Calculated properties

trigonal BeSe2TeZn2 [P3m1, trigonal], (11-20) facet, 4.0 Å thick layer by HSE12s => E_vac − E_VBM 6.46 eV
tetragonal MoO4Zr [I4_1/amd, tetragonal], (1 1 0) facet, 3.5 Å thick layer by HSE06 => E_vac − E_VBM 4.41 eV
K2NiO2, (110)-oriented slab, approximately 11 Å thick, with Co on the outermost Ni sites by r2SCAN => E_vac − E_VBM 4.10 eV
3R-S2W, ultrathin sheet, 3-layer by HSE06+D3(BJ) (remark: doubtful) => E_vac − E_VBM 5.61 eV [measured: S2W (R3m): ionisation energy = 5.74 eV (film, 1 layer)]
tetragonal AgBHg2Se4 [I-4, tetragonal], (1 0 0) facet, 8.6 Å thick layer by LDA => E_vac − E_VBM 5.04 eV
orthorhombic In5P4Sb [Imm2, orthorhombic], (0 1 0) facet, 10.6 Å thick layer by mTASK => E_vac − E_VBM 4.66 eV
monoclinic Hf4S5Se5Zr [Cm, monoclinic], ultrathin sheet, number of layers: 1 by r2SCAN+rVV10 (remark: doubtful) => E_vac − E_VBM 6.09 eV
TeAsCl [P63mc], sheet, 2 layers by r2SCAN+D3(BJ) (remark: doubtful) => E_vac − E_VBM 7.25 eV